Calculated properties

Formula & Space group & System & Functional & Remark & Result & experiment \\
\hline
(110) half-Heusler MnPtSb surface & - & 11.0 Å thick film & PBE & - & density of states within about 0.2 eV of the Fermi level 0.410 states/eV per atom; spin polarisation near the Fermi level 41.01 %; largest spin moment on one atom 3.970 μB & - \\
calcite (calcium carbonate) & - & Al-on-C substitution (Al$_{C}$), doped with 16.7% aluminum & PBEsol & - & lattice constant a 5.097 Å; lattice constant c 16.77 Å; mean distance from the doped site to its 3 nearest neighbours 1.699 Å; change in volume per atom 3.291 % & - \\
(110) monoclinic CoAuSb$_4$ surface & P2/m & 12.7 Å thick film & PBEsol & - & work function 4.67 eV & - \\
NbMo2WTe8 & Pm & - & r²SCAN+D3(BJ)-ATM & - & density of states within about 0.4 eV of the Fermi level 0.292 states/eV per atom & - \\
Li3As & P6/mmm & - & HSE06@PBE & - & calculated smallest direct gap 1.765 eV & - \\
D023 ZrAl3 & I4/mmm & (100) surface, 8.0 Å film & PBEsol & - & work function 4.32 eV & ZrAl3 (phase not stated): work function = 3.31 eV (1400 K, approximate) \\
orthorhombic HfSnO$_4$ & Pmn2$_1$ & Pb-on-Sn substitution (Pb$_{Sn}$), 1/4 substitution & SevenNet-0 (machine-learned potential) & - & substitution energy 2.69 eV & - \\
hexagonal KMo$_3$Se$_3$ & P6$_3$/m & S-on-Se substitution (S$_{Se}$), 1/12 substitution & optB86b-vdW & doubtful: it includes the strain energy of another functional's geometry & substitution energy -0.45 eV & - \\
(110) chalcopyrite copper indium disulfide surface & - & 3.9 Å thick film & PBE & - & electron affinity 4.05 eV & CuInS2 (chalcopyrite, I-42d): electron affinity = 4.04 eV \\
VN & P63mc & (11-20) surface, 7.4 Å film & PBEsol & - & density of states within about 0.2 eV of the Fermi level 0.694 states/eV per atom & - \\
trigonal ordered In$_{0.5}$Al$_{0.25}$Ga$_{0.25}$Te & P3m1 & - & LDA & doubtful: the gap is so narrow that the bands may be inverted & mean electron effective mass 0.26 m_e & - \\
(111) cubic ordered Mg$_{0.25}$Cd$_{0.75}$ surface & Pm$\bar{3}$m & 5.1 Å thick film & PBE+D3(BJ) & - & work function 3.94 eV & - \\
rhombohedral Cd$_2$TiSnO$_6$ & R3 & - & MACE-MPA-0 (machine-learned potential) & - & transverse speed of sound in a polycrystal 2.504 km/s; elastic Debye temperature 358.1 K & - \\
(100) tetragonal CuBiOTe surface & P4/nmm & 4.0 Å thick film & r²SCAN & - & ionization energy 3.73 eV & - \\
trigonal Ta$_4$CN & P$\bar{3}$m1 & neutral C vacancy (V$_{C}$), supercell size: 24 atoms & PBEsol & - & density of states within about 0.4 eV of the Fermi level 0.465 states/eV per atom & - \\
MgSn$_3$O$_4$ & - & nanosheet & PBEsol & - & formation energy -1.50 eV/atom & - \\
In2Hf2O7 & C2/m & (010) surface, 9.0 Å film & HSE06@PBE & - & ionization energy 8.32 eV & - \\
strontium (Sr) & - & (311)-oriented film, ~8 Å thick, outermost Sr replaced by Cs & PBEsol & - & work function 2.09 eV & - \\
TiNbGe2 & Cmmm & - & PBEsol & - & density of states within about 0.4 eV of the Fermi level 0.577 states/eV per atom & - \\
(110) tetragonal Fe$_3$PtPd$_2$ surface & P4/mmm & 5.8 Å thick film & PBEsol & doubtful: it includes the strain energy of another functional's geometry & surface energy 2.44 J/m2 & - \\
ZrP2 & Pnma & - & SevenNet-l3i5 (machine-learned potential) & - & volume 16.9 Å³/atom & volume = 16.69 Å³/atom (diffraction) \\
(100) orthorhombic PtPdSi$_2$ surface & Pmn2$_1$ & 7.1 Å thick film & PBE & - & density of states within about 0.4 eV of the Fermi level 0.401 states/eV per atom & - \\
(001) β-GaAlO$_3$ surface & - & 22.2 Å thick film & PBEsol & - & ionization energy 6.69 eV & - \\
monoclinic ordered NiGe$_{0.5}$Si$_{0.5}$ & P2$_1$/m & - & LDA & - & density of states within about 0.2 eV of the Fermi level 0.268 states/eV per atom & - \\
MgAl2 & I41/amd & Zn substituting for Al, under +1.5% of biaxial strain in the (001) plane, 1 in 16 & PET-OMAD-S (machine-learned potential) & - & substitution energy -0.19 eV & - \\
monoclinic calcium bromide chloride (CaBrCl) & P2/m & (110) facet, 7.1 Å thick film & PBEsol & - & ionization energy 7.04 eV & - \\
(11$\bar{2}$0) rhombohedral ordered In$_{0.5}$Al$_{0.5}$As$_{0.5}$Sb$_{0.5}$ surface & R3m & 4.4 Å thick film & HSE03 & - & ionization energy 5.48 eV & - \\
(10$\bar{1}$0) trigonal CdMnTe$_2$ surface & P$\bar{3}$m1 & 14.7 Å thick film & PBEsol & not the ground state; doubtful: it includes the strain energy of another functional's geometry & surface energy 0.48 J/m2 & - \\
Fe2PtPd & Pmmm & - & PBEsol & - & Poisson's ratio (Hill average) 0.298; longitudinal speed of sound in a polycrystal 5.174 km/s; transverse speed of sound in a polycrystal 2.774 km/s; elastic Debye temperature 389.4 K & - \\
(110) zinc-blende gallium monophosphide surface & F$\bar{4}$3m & 5.8 Å thick film & PBE+D3 & - & ionization energy 5.38 eV & ionisation energy = 6.01 eV ((110) face) \\
orthorhombic ordered Al$_{0.25}$In$_{0.75}$P$_{0.75}$As$_{0.25}$ & Amm2 & - & PBEsol & - & volume 24.6 Å³/atom & - \\
Na & Im-3m & - & optB88-vdW & doubtful & density of states within about 0.4 eV of the Fermi level 0.473 states/eV per atom & - \\